r2SCAN0 gives PbFCl-type barium fluorochloride a cell volume per atom of 23.2 Å³ per atom. As measured, BaClF (P4/nmm) has a volume of 23.56 Å³/atom (diffraction).